DFT results

| Compound | Space group | Case | Method | Remark | Result | measured |
|---|---|---|---|---|---|---|
| Pt3VSe2Te6 | P3m1 | - | r2SCAN+rVV10 | - | net spin moment 0.13 μ_B/atom | - |
| NaAlPH | P63mc | at 2.5 GPa | r2SCAN0 | - | calculated lowest direct band-gap energy E$_{dir}$ 4.774 eV | - |
| MgBeSn2P2As2 | P1 | - | PET-OMat-S (machine-learned potential) | - | volume 24.0 Å3/atom | - |
| ThHf$_2$O$_3$I$_6$ | Cm | - | rVV10 | - | volume 26.2 Å3/atom | - |
| LiTiB | Cmcm | - | r²SCAN | - | min. optical phonon freq. at Γ (imag. as negative) 208.3 1/cm | - |
| Bi$_3$AuCo | P2$_1$/m | (001) in-plane biaxial strain of +2% | HISS+SOC | - | calculated band gap E$_g$ 0.00 eV | - |
| PtAg3 | Pm-3m | - | HISS | - | N(E) within ~0.2 eV of E$_F$ 0.235 states/eV per atom; Fermi velocity averaged over the Fermi surface 11.89 10⁵ m/s | - |
| Bi$_2$AuAgCaBa | C2/m | - | GGA-PBEsol | - | formation energy from the elements -0.69 eV atom⁻¹ | - |
| Al$_3$YSc$_2$N$_6$ | P3m1 | - | r²SCAN | - | volume 10.3 Å3/atom | - |
| kagome iron monogermanide | - | - | r²SCAN | - | volume 14.8 Å3/atom | FeGe (P213): volume = 12.89 Å³/atom (diffraction) |
| Al$_5$CoZr | P4/mmm | - | MACE-MPA-0 (machine-learned potential) | - | K$_0$ 129 GPa | - |
| MgMoBr6 | R-3 | - | optB88-vdW | - | volume 27.3 Å3/atom | - |
| α-tin(II) sulfide | Pnma | -1.5% [010] uniaxial strain | r²SCAN | - | min. optical phonon freq. at Γ (imag. as negative) 37.64 1/cm | - |
| ZnCaSe$_2$ | R-3m | - | r2SCAN+D3(BJ) | - | average electron effective mass 0.35 m0 | - |
| Lu$_2$CaO$_4$ | Fd-3m | - | DD-RSH-CAM | - | calculated lowest direct band-gap energy E$_{dir}$ 7.236 eV | - |
| SnCdNa$_2$Te$_4$ | I-4 | lattice parameters set to Na$_2$ZnSnTe$_4$ values | MACE-MPA-0 (machine-learned potential) | without LO-TO splitting | highest Γ-point phonon frequency 189 1/cm | - |
| Mo2Al | Fmmm | - | HSE | - | N(E) within ~0.2 eV of E$_F$ 0.465 states/eV per atom; Fermi velocity averaged over the Fermi surface 6.606 10⁵ m/s | - |
| stannite SnCdCu$_2$Te$_4$ | - | uniaxially strained by +1.6% along [001], zero transverse strain | r2SCAN+rVV10 | - | strain-induced change in total energy 1.623 meV atom⁻¹; tension-positive uniaxial stress 1.085 GPa | - |
| Pd4Se | P-421c | +2.4% uniaxial strain along [001] | GGA-PBEsol | without LO-TO splitting | highest Γ-point phonon frequency 231 1/cm | - |
| TiW$_3$ | Pmm2 | - | HSE | - | calculated band gap E$_g$ 0.00 eV | - |
| Ag$_2$ZnSnS$_4$ (AZTS) | I-42m | (110) in-plane biaxial strain of +0.5% | HSE | - | unit-cell edge length a 5.518 Å; lattice parameter c 12.28 Å; volumetric mass density 4.691 g cm⁻³; ⟨d$_{NN}$⟩ 2.430 Å; minimum first-shell distance around Ag 2.570 Å; maximum distance from Ag to its first-shell neighbors 2.574 Å | unstrained Ag2ZnSnS4 (pirquitasite, I-4): density = 4.822 g/cm³ (calculated from X-ray cell, X-ray diffraction); unstrained Ag2ZnSnS4 (pirquitasite, stannite type, I-42m): a = 5.786, c = 10.829 Å |
| TiRuAl5 | P4/mmm | - | GGA-PBEsol | - | N(E) within ~0.2 eV of E$_F$ 0.420 states/eV per atom; G$_{Hill}$ 69.25 GPa; Hill Young's modulus E$_H$ 174.4 GPa; elastic modulus C$_{11}$ 220.6 GPa; elastic modulus C$_{12}$ 51.18 GPa; elastic modulus C$_{13}$ 82.92 GPa | - |
| ordered Zr$_{0.75}$Ti$_{0.25}$S$_2$ | R-3m | - | r²SCAN | - | G$_{Hill}$ 31.00 GPa; Hill Young's modulus E$_H$ 76.13 GPa; maximum zone-centre vibrational frequency of the computational cell 343.5 1/cm; mixing enthalpy with respect to Fd-3m TiS$_2$ and Fd-3m ZrS$_2$ 10.46 meV atom⁻¹; polycrystalline Poisson's ratio ν (Hill average) 0.228; v$_L$ (polycrystal) 5.009 km/s | - |
| Au$_3$AsS$_4$ | Pmn2$_1$ | - | r²SCAN | - | volumetric mass density 6.444 g cm⁻³; ⟨d$_{NN}$⟩ 2.316 Å; unit-cell edge length a 7.554 Å; lattice parameter b 8.848 Å; lattice parameter c 6.124 Å; mean distance between the gold site and the 4 closest atoms 2.512 Å | - |